CuBS2 in Pca2_1, orthorhombic was studied in r²SCANh, where its theoretical minimum direct band gap equals 2.92 eV, its theoretical density equals 4.08 g cm⁻³ and its formation energy with respect to competing phases equals -43 meV per atom. When CuBS2 (I-42d) is measured, the optical gap is 3.61 eV (at an unstated temperature, by diffuse reflectance, on a powder).
Pb3Te2Se in Imm2, orthorhombic was studied in DFT-HSE06, where its theoretical minimum direct band gap equals 1.02 eV.
Within r²SCANh, PbMnO3 in P4mm, tetragonal is found to have a theoretical minimum direct band gap of 1.20 eV and a theoretical density of 8.59 g cm⁻³.
Within r²SCAN+rVV10, RbSc2I2F5 in I4/mmm is found to have a theoretical minimum direct band gap of 2.10 eV.
Within DFT-HSE06, AgAuF4 in C2/m is found to have a theoretical minimum direct band gap of 2.93 eV.
LiTiCl3 in R3c, rhombohedral was studied in r²SCAN+U+rVV10, where its theoretical minimum direct band gap equals 1.78 eV.
orthorhombic perovskite NaCoF3 was studied in r²SCAN+U, where its theoretical minimum direct band gap equals 3.91 eV.
Within DFT-HSE06, Cs2KAsF6 in Fm-3m, cubic is found to have a theoretical minimum direct band gap of 5.99 eV, a theoretical density of 4.05 g cm⁻³ and a formation energy with respect to competing phases of 47 meV per atom.
Rb2Ba(CO3)2 in R-3m, rhombohedral was studied in PBE0, where its theoretical minimum direct band gap equals 6.07 eV, its theoretical density equals 3.68 g cm⁻³ and its formation energy with respect to competing phases equals 20 meV per atom.
3R-CuFeO2 was studied in DFT-r2SCAN, where its theoretical minimum direct band gap equals 0.76 eV.
Within r²SCAN+rVV10, NaSrTiRuO6 in I-4 is found to have a theoretical minimum direct band gap of 0.41 eV.
Mn(CN)2 in P-43m, cubic was studied in DFT-HSE06, where its theoretical minimum direct band gap equals 5.14 eV.
AuTeI in P21/c was studied in HSE06+D3, where its theoretical minimum direct band gap equals 1.35 eV and its theoretical density equals 8.25 g cm⁻³. When it is measured, the optical gap is 0.9 eV (approximate value, spectral reflectance).
Rb2PoCl6 in P4_2/m, tetragonal was studied in DFT-HSE06, where its theoretical minimum direct band gap equals 4.65 eV.
Within DFT-r2SCAN, KFe3O6·2H2O in P1 is found to have a theoretical minimum direct band gap of 0.68 eV.
Li2MgBr4 in I-42m, tetragonal was studied in DFT-HSE06, where its theoretical minimum direct band gap equals 5.80 eV.
Within HSEsol, TlBSe3 in Cc, monoclinic is found to have a theoretical minimum direct band gap of 2.13 eV, a theoretical density of 6.30 g cm⁻³ and a formation energy with respect to competing phases of 1 meV per atom.
Cs2HfF6 in P-3m1, trigonal was studied in HSEsol, where its theoretical minimum direct band gap equals 9.53 eV, its theoretical density equals 5.36 g cm⁻³ and its formation energy with respect to competing phases equals -29 meV per atom.
Within DFT-HSE06, Ba2SrWO6 in P2_1/c, monoclinic is found to have a theoretical minimum direct band gap of 4.47 eV.
Within HSEsol, BaLaLuO4 in Pnma, orthorhombic is found to have a theoretical minimum direct band gap of 5.11 eV, a theoretical density of 7.45 g cm⁻³ and a formation energy with respect to competing phases of 39 meV per atom.
RbMnO2 in Cmcm, orthorhombic was studied in DFT-HSE06, where its theoretical minimum direct band gap equals 4.14 eV.
Within DFT-HSE06, LuAlSe3 in Pnma, orthorhombic is found to have a theoretical minimum direct band gap of 2.76 eV.
Within DFT-HSE06, LuAgSe2 in P2_12_12_1, orthorhombic is found to have a theoretical minimum direct band gap of 2.04 eV.
Within DFT-HSE06, LiSn3SbTe5 in R3m is found to have a theoretical minimum direct band gap of 0.25 eV.
SiCl2 in R-3, rhombohedral was studied in r²SCAN+D4, where its theoretical minimum direct band gap equals 3.13 eV.
Within DFT-r2SCAN, CrAsO4 in I41md is found to have a theoretical minimum direct band gap of 1.02 eV.
Within DFT-HSE06, NaBaPO4 in P-3m1 is found to have a theoretical minimum direct band gap of 6.50 eV, a theoretical density of 4.09 g cm⁻³ and a formation energy with respect to competing phases of 47 meV per atom. In the lab, NaBaPO4 (phase not stated) shows a density of 4.27 g/cm³ (Eu-doped).
Within DFT-HSE06, AgScTi2Se6 in P-31m, trigonal is found to have a theoretical minimum direct band gap of 0.99 eV.
Within HSEsol, Li2BaAs2 in I4/mmm, tetragonal is found to have a theoretical minimum direct band gap of 0.94 eV, a theoretical density of 4.69 g cm⁻³ and a formation energy with respect to competing phases of -39 meV per atom.
Within DFT-HSE06, Rb3LuV2O8 in P-3m1, trigonal is found to have a theoretical minimum direct band gap of 5.13 eV.
Within r²SCAN+U, NaNiFeF6 in R3, rhombohedral is found to have a theoretical minimum direct band gap of 3.74 eV.
Within DFT-r2SCAN, H4P4O12 in I-4, tetragonal is found to have a theoretical minimum direct band gap of 7.00 eV.